{"compound": "HgCu₂SiSeS₂Te", "space_group": "Cm", "system": "+3% strain along [001], no Poisson relaxation", "method": "r²SCAN+D3(BJ)+SOC", "calculated minimum vertical band gap [eV]": 0.501}
{"compound": "Rb2PdSSe", "space_group": "Cm", "method": "HSE06 hybrid DFT", "energy difference ΔE with respect to the Imm2 ordered configuration [meV per atom]": -0.239}
{"compound": "V₄Si₂CN", "space_group": "P3̄m1", "method": "DFT (PBEsol)", "second-order elastic constant C33 [GPa]": 355.1, "second-order elastic constant C44 [GPa]": 179.9, "Poisson's ratio νH in the Hill approximation": 0.276, "longitudinal sound velocity vl (polycrystalline) [km s⁻¹]": 8.329, "transverse sound velocity vt of the polycrystalline aggregate [km s⁻¹]": 4.634, "Debye temperature derived from elastic moduli [K]": 691.9}
{"compound": "ordered In₀.₂₅Sc₀.₇₅N", "space_group": "R3m", "system": "+3.6% biaxial strain in (0001), no Poisson relaxation", "method": "r2SCAN meta-GGA", "electron effective mass [m₀]": 0.29}
{"compound": "AsFI₂", "space_group": "Cm", "method": "HSE06+D3(BJ)", "calculated band-gap energy [eV]": 3.11}
{"compound": "KBiN2", "space_group": "Fd-3m", "method": "r2SCAN meta-GGA", "crystal density [g/cm^3]": 4.294, "average distance from each atom to its closest neighbor [Å]": 2.524, "lattice constant a [Å]": 9.488, "average distance from the Bi site to its 4 nearest neighbors [Å]": 2.054}
{"compound": "β-SnSe", "method": "DFT-LDA", "remark": "doubtful: it includes the strain energy of another functional's geometry", "energy relative to the Pnma phase [meV per atom]": 0.21}
{"compound": "GaPdRhNi", "space_group": "F4̄3m", "system": "+1% (001) biaxial strain", "method": "DFT-LDA", "V/N [Å³ per atom]": 12.7}
{"compound": "Pb3Ge2Sn", "space_group": "I-4m2", "method": "r2SCAN meta-GGA", "near-Fermi-level density of states (DOS, window half-width ≈ 0.2 eV) [states/eV per atom]": 0.223, "isotropic shear modulus μ (Hill approximation) [GPa]": 16.40, "isotropic Young's modulus in the Voigt–Reuss–Hill (VRH) scheme [GPa]": 43.33, "second-order elastic constant C11 [GPa]": 62.94, "second-order elastic constant C12 [GPa]": 26.11, "second-order elastic constant C13 [GPa]": 32.59}
{"compound": "AgGdMg₂", "space_group": "I4/mmm", "method": "MACE-MPA-0 (machine-learned potential)", "isotropic shear modulus μ (Hill approximation) [GPa]": 22.33, "isotropic Young's modulus in the Voigt–Reuss–Hill (VRH) scheme [GPa]": 58.31, "Poisson's ratio νH in the Hill approximation": 0.306, "longitudinal sound velocity vl (polycrystalline) [km s⁻¹]": 3.717, "transverse sound velocity vt of the polycrystalline aggregate [km s⁻¹]": 1.967, "Debye temperature derived from elastic moduli [K]": 231.6}
{"compound": "Cd₂AgCu₃Si₂S₈", "space_group": "C2", "method": "HSE06 hybrid DFT", "V/N [Å³ per atom]": 20.1}
{"compound": "Ni₃Nb", "space_group": "R3̄m", "lab value": "Ni3Nb (Pmmn): volume 12.32 Å³/atom (diffraction)", "method": "DFT (PBEsol)", "V/N [Å³ per atom]": 11.9}
{"compound": "MoMnRuZn", "space_group": "F-43m", "system": "on the lattice of MoMnFeZn", "method": "DFT (PBEsol)", "near-Fermi-level density of states (DOS, window half-width ≈ 0.2 eV) [states/eV per atom]": 0.805, "mean magnitude of the group velocity on the Fermi surface [10⁵ m/s]": 2.565, "spin polarization near the Fermi level [%]": -64.37, "maximum spin magnetic moment on a single atom [μ_B]": 0.782}
{"compound": "CaMg2Ir", "space_group": "Cmcm", "system": "-1% biaxial strain in the (001) plane", "method": "SCAN+rVV10", "near-Fermi-level density of states (DOS, window half-width ≈ 0.2 eV) [states/eV per atom]": 0.391}
{"compound": "Ba2VO4", "space_group": "I4/mmm", "method": "DFT (PBEsol)", "V/N [Å³ per atom]": 14.4}
{"compound": "Sn₂HgZnCu₄Se₆Te₂", "space_group": "Cm", "method": "WC", "remark": "doubtful: it includes the strain energy of another functional's geometry", "formation energy from the elements [eV per atom]": -0.18}
{"compound": "scheelite-type VYO₄", "system": "-1.2% (100) biaxial strain", "lab value": "unstrained VYO4 (I41/a): a = 5.04, c = 11.24 Å (powder, X-ray diffraction); unstrained VYO4 (I41/amd): density 4.22 g/cm³ (298 K)", "method": "HSE06 hybrid DFT", "lattice parameter c [Å]": 11.07, "crystal density [g/cm^3]": 4.861, "average distance from each atom to its closest neighbor [Å]": 1.816, "minimum first-shell coordination distance d_min of Y [Å]": 2.347, "d_max from Y to its first coordination shell [Å]": 2.368, "strain perpendicular to the (100) plane [%]": 1.141}
{"compound": "V6MoFe", "space_group": "Cmmm", "method": "LAK", "calculated band-gap energy [eV]": 0.00}
{"compound": "NiSi", "space_group": "Pmmn", "system": "+3.6% shear, axes [100] and [001]", "method": "DFT-LDA", "near-Fermi-level density of states (DOS, window half-width ≈ 0.2 eV) [states/eV per atom]": 0.282, "mean magnitude of the group velocity on the Fermi surface [10⁵ m/s]": 5.879}
{"compound": "NbRu2Ni", "space_group": "P4/mmm", "system": "-1.2% biaxial strain in the (100) plane", "method": "OFR2", "near-Fermi-level density of states (DOS, window half-width ≈ 0.2 eV) [states/eV per atom]": 0.824, "mean magnitude of the group velocity on the Fermi surface [10⁵ m/s]": 4.287}
{"compound": "ScO₂", "space_group": "C2/m", "system": "+2.4% biaxial strain in (001), no Poisson relaxation", "method": "r2SCAN meta-GGA", "remark": "doubtful: two programs disagree under PBEsol", "E_strained − E_unstrained [meV per atom]": 16.02}
{"compound": "Ni₄Pt₄Mn", "space_group": "I4/mmm", "method": "HSE06 hybrid DFT", "near-Fermi-level density of states (DOS, window half-width ≈ 0.2 eV) [states/eV per atom]": 0.437, "spin polarization near the Fermi level [%]": -0.30, "maximum spin magnetic moment on a single atom [μ_B]": 4.268}
{"compound": "Cu₆S₃Se₂Te", "space_group": "R3m", "method": "r2SCAN meta-GGA", "near-Fermi-level density of states (DOS, window half-width ≈ 0.4 eV) [states/eV per atom]": 0.752}
{"compound": "Al₄PdCa", "space_group": "Cmcm", "method": "r2SCAN meta-GGA", "crystal density [g/cm^3]": 3.773, "average distance from each atom to its closest neighbor [Å]": 2.636, "lattice constant a [Å]": 4.201, "cell length b [Å]": 15.72, "lattice parameter c [Å]": 6.784, "mean first-shell distance ⟨R⟩ for the Al site [Å]": 2.899}